## YScTl2Se4 (P1)
r²SCAN results
density: 6.440 g/cm³
mean distance to the nearest neighbour: 2.898 Å
lattice constant a: 8.140 Å
lattice constant b: 9.043 Å
lattice constant c: 10.76 Å

## PbWSSe₃ (Pm)
r2SCAN+rVV10 results
density: 7.386 g/cm³
mean distance to the nearest neighbour: 2.504 Å
lattice constant a: 5.798 Å
lattice constant b: 3.577 Å
lattice constant c: 7.168 Å
β of the conventional cell: 93.44 °

## Cd3ZnS2Te2 (R3m)
r²SCAN results
density: 5.266 g/cm³
mean distance to the nearest neighbour: 2.542 Å
lattice constant a: 4.315 Å
lattice constant c: 42.35 Å
mean distance from the Zn site to its 4 nearest neighbours: 2.568 Å

## Re₂SSeTe₂ (R3m)
r2SCAN+rVV10 results
density: 9.213 g/cm³
mean distance to the nearest neighbour: 2.538 Å
lattice constant a: 3.450 Å
lattice constant c: 38.75 Å
mean distance from the Re site to its first shell of neighbours: 2.534 Å

## CoNi₃Ge₂Si₂ (Pm)
r²SCAN results
density: 7.263 g/cm³
mean distance to the nearest neighbour: 2.287 Å
lattice constant a: 5.196 Å
lattice constant b: 3.328 Å
lattice constant c: 5.771 Å
β of the conventional cell: 90.17 °

## Zr₂Nb₂B₃ (C2/m)
r²SCAN results
density: 6.269 g/cm³
mean distance to the nearest neighbour: 2.296 Å
lattice constant a: 11.08 Å
lattice constant b: 3.440 Å
lattice constant c: 5.707 Å
β of the conventional cell: 102.5 °

## SrSiO3 (Pm-3m), -0.5% biaxial strain in the (001) plane
HSE06 results
density: 5.607 g/cm³
mean distance to the nearest neighbour: 1.971 Å
shortest distance from Si to its first shell of neighbours: 1.817 Å
longest distance from Si to its first shell of neighbours: 1.835 Å
strain normal to the (001) plane: 0.482 %
observed: unstrained SrSiO3 (monoclinic, C2/c): density 3.65 g/cm³

## Fe6AlGe (P-6m2), spins alternating (0001) planes
GGA-PBEsol results
density: 8.099 g/cm³
mean distance to the nearest neighbour: 2.457 Å

## W₂TaSe₄Te₂ (P3m1)
r2SCAN+rVV10 results
density: 8.898 g/cm³
mean distance to the nearest neighbour: 2.624 Å
lattice constant a: 3.378 Å
lattice constant c: 21.15 Å
mean distance from the Ta site to its 6 nearest neighbours: 2.776 Å

## YSc₃Sb₃Te (Immm), Immm-type order, 50% pairs of dissimilar atoms
r²SCAN results
density: 5.557 g/cm³
mean distance to the nearest neighbour: 2.965 Å
lattice constant a: 8.463 Å
lattice constant b: 8.471 Å
lattice constant c: 11.95 Å

## MoTa₂Nb₄ (C2/m)
r²SCAN results
density: 11.15 g/cm³
mean distance to the nearest neighbour: 2.775 Å
lattice constant a: 10.35 Å
lattice constant b: 3.271 Å
lattice constant c: 7.391 Å
β of the conventional cell: 99.06 °

## Rb2AgCrI6 (P-3m1), spins alternating (10-10) planes
r²SCAN results
density: 4.481 g/cm³
mean distance to the nearest neighbour: 3.021 Å

## Nb2HfTaC2N2 (C2/m)
r²SCAN results
density: 11.04 g/cm³
mean distance to the nearest neighbour: 2.214 Å
lattice constant a: 10.52 Å
lattice constant b: 3.157 Å
lattice constant c: 11.00 Å
β of the conventional cell: 100.4 °

## FeBiTe (P2₁/c)
HSE06 results
density: 10.19 g/cm³
mean distance to the nearest neighbour: 2.550 Å
lattice constant a: 6.610 Å
lattice constant b: 6.497 Å
lattice constant c: 6.601 Å
β of the conventional cell: 115.5 °

## SnHfReS₆ (P3m1)
r2SCAN+rVV10 results
density: 5.742 g/cm³
mean distance to the nearest neighbour: 2.514 Å
lattice constant a: 3.604 Å
lattice constant c: 17.37 Å
mean distance from the Re site to its 6 nearest neighbours: 2.454 Å

## Zn₃CdSi₄As₆Sb₂ (P1)
r²SCAN results
density: 4.906 g/cm³
mean distance to the nearest neighbour: 2.427 Å
lattice constant a: 6.916 Å
lattice constant b: 6.973 Å
lattice constant c: 8.201 Å
mean distance from the Si site to its 4 nearest neighbours: 2.427 Å

## Ga₃AlNP₃ (Pmm2)
r²SCAN results
density: 4.069 g/cm³
mean distance to the nearest neighbour: 2.212 Å
lattice constant a: 3.673 Å
lattice constant b: 3.721 Å
lattice constant c: 10.24 Å
mean distance from the P site to its 4 nearest neighbours: 2.321 Å

## CeSF (P4/nmm)
GGA-PBEsol results
density: 6.111 g/cm³
mean distance to the nearest neighbour: 2.634 Å
lattice constant a: 3.882 Å
lattice constant c: 6.896 Å
mean distance from the Ce site to its 4 nearest neighbours: 2.529 Å
observed: density 5.67 g/cm³ (tetragonal PbFCl type, X-ray density), a = 3.99 Å (PbFCl type, X-ray powder diffraction)

## VAu₆Zn (P4/mmm)
GGA-PBEsol results
density: 16.20 g/cm³
mean distance to the nearest neighbour: 2.858 Å
lattice constant a: 4.073 Å
lattice constant c: 8.024 Å
mean distance from the Zn site to its 12 nearest neighbours: 2.865 Å

## Hf₅In₂N₃ (R3̄m)
r²SCAN results
density: 12.41 g/cm³
mean distance to the nearest neighbour: 2.412 Å
lattice constant a: 3.203 Å
lattice constant c: 52.58 Å
mean distance from the Hf site to its first shell of neighbours: 2.251 Å

## Ni₅CuSb₂ (R3̄m)
r²SCAN results
density: 9.742 g/cm³
mean distance to the nearest neighbour: 2.536 Å
lattice constant a: 4.163 Å
lattice constant c: 20.46 Å
mean distance from the Sb site to its 8 nearest neighbours: 2.553 Å

## HgSnAs₂ (Pmn2₁)
GGA-PBEsol results
density: 6.832 g/cm³
mean distance to the nearest neighbour: 2.609 Å

## V₃Al₂C₂N₃ (R3m)
r²SCAN results
density: 5.215 g/cm³
mean distance to the nearest neighbour: 2.034 Å
lattice constant a: 2.893 Å
lattice constant c: 35.95 Å
mean distance from the Al site to its 6 nearest neighbours: 2.046 Å

## hexagonal InGaO₃
GGA-PBEsol results
density: 6.671 g/cm³
mean distance to the nearest neighbour: 1.992 Å
lattice constant a: 3.329 Å
lattice constant c: 12.06 Å
mean distance from the Ga site to its 5 nearest neighbours: 1.938 Å
observed: a = 3.31, c = 12.039 Å (diffraction)

## Ge5SnS5Se (Pm)
GGA-PBEsol results
density: 4.872 g/cm³
mean distance to the nearest neighbour: 2.581 Å
lattice constant a: 6.657 Å
lattice constant b: 3.824 Å
lattice constant c: 9.654 Å
β of the conventional cell: 90.44 °

## K₂LiAgPbO₄ (Cm)
r²SCAN results
density: 5.513 g/cm³
mean distance to the nearest neighbour: 2.198 Å
lattice constant a: 13.52 Å
lattice constant b: 3.389 Å
lattice constant c: 6.713 Å
β of the conventional cell: 114.6 °

## AgYPo2 (R-3m)
GGA-PBEsol results
density: 8.529 g/cm³
mean distance to the nearest neighbour: 3.080 Å
lattice constant a: 4.433 Å
lattice constant c: 21.10 Å
mean distance from the Ag site to its 6 nearest neighbours: 3.054 Å

## Ga2AlP3 (Cm), Cm order with 39% unlike pairs
r²SCAN results
density: 3.532 g/cm³
mean distance to the nearest neighbour: 2.359 Å
lattice constant a: 14.32 Å
lattice constant b: 3.849 Å
lattice constant c: 9.197 Å
β of the conventional cell: 105.9 °

## Ag₅Au₂ (I4/mmm)
r²SCAN results
density: 12.76 g/cm³
mean distance to the nearest neighbour: 2.893 Å
lattice constant a: 2.922 Å
lattice constant c: 28.45 Å
mean distance from the Au site to its 13 nearest neighbours: 3.003 Å

## RbNaO6 (C2/m)
r²SCAN results
density: 2.827 g/cm³
mean distance to the nearest neighbour: 1.625 Å
lattice constant a: 6.811 Å
lattice constant b: 5.423 Å
lattice constant c: 6.527 Å
β of the conventional cell: 94.93 °

## Sc₈AsP₅Se₂ (Immm)
r²SCAN results
density: 4.007 g/cm³
mean distance to the nearest neighbour: 2.655 Å
lattice constant a: 7.590 Å
lattice constant b: 7.603 Å
lattice constant c: 10.73 Å
mean distance from the Se site to its 6 nearest neighbours: 2.735 Å

## Ti₄Ta₄TeSe₃ (I4mm)
r2SCAN+D3(BJ) results
density: 9.314 g/cm³
mean distance to the nearest neighbour: 2.658 Å
lattice constant a: 4.763 Å
mean distance from the Ti site to its first shell of neighbours: 2.956 Å